* ordered SrZn0.5Cd0.5OTe in #8: PBEsol volume 24.3 Å³ per atom
* AuScO2 in #166, (0001) in-plane biaxial strain of +3%: r2SCAN unit-cell parameter a 3.343 angstrom, lattice parameter c 17.97 angstrom, D_calc 7.848 g/cm³, average distance from each atom to its closest neighbor 2.066 angstrom, minimum first-shell distance around Au 2.037 angstrom, longest Au–X distance (X = first-shell neighbor) 2.037 angstrom
* hexagonal diamond elemental silicon, (0001) in-plane biaxial strain of -1.5%: r2SCAN volume 19.6 Å³ per atom; vs experiment: unstrained Si (Fd-3m): volume 20.02 Å³/atom (diffraction)
* Mg4TaNbN6 in Cm, at 5 GPa: r2SCAN computed VBM–CBM gap 2.10 eV
* MgYAuGa in F-43m, +2% uniaxial strain along [110], other dimensions held: HSE06 (remark: doubtful) density of states within about 0.2 eV of the Fermi energy 0.309 states/eV per atom
* Mg3RhCd2 in P4/mmm: LDA computed VBM–CBM gap 0.00 eV
* Al3Cu2Ta in #123, at the lattice parameters of TaCu2Zn3: PBEsol phonon contribution to the basal-plane electrical resistivity at 300 K 19.95 μΩ·cm, c-axis resistivity due to electron-phonon scattering at 300 K 23.00 μΩ·cm, EPC constant λ 0.536, electronic mean free path ℓ at 300 K 7.197 nm
* Pb2HfGeO8 in #35: HSE06 computed smallest valence-to-conduction band gap at the same k-point 1.760 eV
* lanthanum copper oxytelluride (LaCuOTe) in #129, at the lattice parameters of AcCuOTe: PBEsol (remark: without LO-TO splitting) highest-frequency Γ mode without LO–TO splitting 379 cm^-1
* Na2TlGaSe6 in Cm: PET-OMat-S (machine-learned potential) B0 18 GPa
* ordered InP0.2As0.4Sb0.4 in #44: SCAN0 computed VBM–CBM gap 0.93 eV
* AuGeP in #160: HSE06 electron band mass 0.17 m_0
* Li4AuI2Cl in P2/m: PBEsol B0 27 GPa
* ordered In0.6Al0.4P0.4Sb0.6 in #160, under uniaxial strain of +3% in the [1-100] direction, other dimensions fixed: r2SCAN lowest zone-centre optic mode frequency (negative when imaginary) 28.82 cm^-1
* Zn2Pt4Mg2B in #139: HSE06 density of states within about 0.2 eV of the Fermi energy 0.229 states/eV per atom
* ordered GaTe0.5Se0.5 in #160, (0001) in-plane biaxial strain of +1.5%: rev-vdW-DF2 computed smallest valence-to-conduction band gap at the same k-point 0.314 eV; vs experiment: GaTe0.5Se0.5 (alloy, monoclinic, C2/m): band gap 1.8 eV (nanostructure, photoluminescence)